DFT results

InN in F-43m, at 7.5 GPa
functional: AM05
remark: without LO-TO splitting
highest zone-center phonon frequency: 485 cm⁻¹
experimental value: InN (F-43m): highest zone-centre phonon = 457 cm⁻¹ (film, Raman scattering)

tetragonal Al2InPdBa in I4mm
functional: PBEsol
lowest optical phonon at the zone centre (negative if imaginary): 69.19 cm⁻¹

trigonal Al2InScO6 in P-3m1
functional: LDA (VWN)
hole mass (harmonic mean over directions): 1.520 m_e

orthorhombic ordered GaAs0.8P0.2 in Imm2
functional: GLLB-SC
mean electron effective mass: 0.06 electron masses

Li3H3ICl2Br3 in Cm
functional: RS-DDH
theoretical band gap: 7.08 eV

tetragonal AlNiLa in P4/nmm
functional: LDA
density of states within about 0.2 eV of the Fermi level: 0.653 states/eV per atom

NbS in P-6m2
functional: LDA
volume: 14.9 Å³ per atom
experimental value: volume = 15.55 Å³/atom (diffraction)

orthorhombic GaSc3O in Pmmm
functional: r²SCAN
formation energy: -1.57 eV per atom

tetragonal Ga2LaSb in P4/mmm
functional: r²SCAN
remark: doubtful
mean Fermi velocity: 6.289 10⁵ m/s

Mo3W in Pm-3n, on the lattice of Ta3W
functional: PBEsol+DMFT
largest lasting moment of a d shell in the paramagnet: 0.074 μB
largest instantaneous moment of a d shell: 1.778 μB
mass enhancement of the quasiparticles: 1.091

rhombohedral ZrMgF6 in R-3
functional: TM
remark: doubtful: it relaxed to a cell whose proportions differ from the given one's by over 8%
theoretical smallest direct gap: 7.039 eV

orthorhombic ZnNa2Cl4 in Cmmm
functional: BEEF-vdW
volume: 24.5 Å³ per atom

AgMgZnGaS4 in I-4
functional: r²SCAN
density: 3.856 g/cm³
mean distance to the nearest neighbour: 2.344 Å
lattice constant a: 5.656 Å
lattice constant c: 10.65 Å
mean distance from Zn to its 4 nearest neighbours: 2.343 Å
mean distance from Mg to its 4 nearest neighbours: 2.452 Å

tetragonal AlPd2Nb in P4/mmm
functional: SevenNet-0 (machine-learned potential)
shear modulus (Hill average): 26.79 GPa
Young's modulus (Hill average): 75.46 GPa
elastic constant C11: 158.8 GPa
elastic constant C12: 134.7 GPa
elastic constant C13: 117.4 GPa
elastic constant C33: 180.5 GPa

monoclinic ZnSrSeO5 in C2/c
functional: HSE06
formation energy: -1.43 eV per atom

rhombohedral HgAsP in R3m
functional: PBEsol
formation energy: 0.09 eV per atom

cubic ZrSi in Fm-3m
functional: PBEsol
formation energy: -0.75 eV per atom
experimental value: ZrSi (FeB type, Pnma): formation enthalpy = -37 kcal/mol (298 K)

cubic Na2RbP in Fm-3m
functional: r²SCAN
formation energy: -0.36 eV per atom

tetragonal Ag4Nb in I4/m, -3% biaxial strain parallel to (001)
functional: HSE06
lowest optical phonon at the zone centre (negative if imaginary): 118.5 cm⁻¹

tetragonal AuTiZr in I4mm
functional: LDA
volume: 18.1 Å³ per atom

monoclinic WCaBa2O6 in C2/m, [001] axis strained uniaxially by +2%
functional: r²SCAN
remark: without LO-TO splitting
highest zone-center phonon frequency: 821 cm⁻¹
experimental value: unstrained WCaBa2O6 (I4/m): highest zone-centre phonon = 834 cm⁻¹ (powder, Raman)

HfTiAl2 in P4/mmm
functional: HISS
theoretical band gap: 0.00 eV

orthorhombic ordered In0.25Al0.75 in Cmmm
functional: r²SCAN+SOC
density of states within about 0.2 eV of the Fermi level: 0.395 states/eV per atom

BaAg2Se2 in I41/amd
functional: PBEsol
volume: 28.3 Å³ per atom

orthorhombic Ag4RuCuSc4 in Cmmm
functional: PBEsol
mean distance from Cu to its 8 nearest neighbours: 2.802 Å

monoclinic SrLi2I4 in C2/m
functional: PBEsol
hole mass (harmonic mean over directions): 0.845 m_e
shear modulus (Hill average): 4.15 GPa
Young's modulus (Hill average): 11.09 GPa
Poisson's ratio (Hill average): 0.337
longitudinal speed of sound in a polycrystal: 2.095 km/s

TaTi3S4Se4 in P3m1, on the lattice of TaMo3S4Se4
functional: HSE06+D3(BJ)
density of states within about 0.4 eV of the Fermi level: 0.279 states/eV per atom

orthorhombic Ti2CN in Pmmn
functional: LDA
density of states within about 0.2 eV of the Fermi level: 0.281 states/eV per atom

trigonal Al5GaSbAs5 in P3m1, -3% biaxial strain parallel to (0001)
functional: r²SCAN
lowest optical phonon at the zone centre (negative if imaginary): 39.65 cm⁻¹

tetragonal SnAuCu in I4/mmm
functional: r²SCAN
lattice constant a: 4.121 Å
lattice constant c: 12.78 Å
density: 11.60 g/cm³
mean distance to the nearest neighbour: 2.684 Å

trigonal Ca3N2 in P-3m1, +2.4% biaxial strain parallel to (10-10)
functional: r²SCAN+D3(BJ)-ATM
energy relative to the unstrained cell: 3.610 meV/atom
mean in-plane stress, positive in tension: 1.454 GPa

trigonal ZnMg5O6 in P-3m1
functional: HSE06
theoretical band gap: 5.36 eV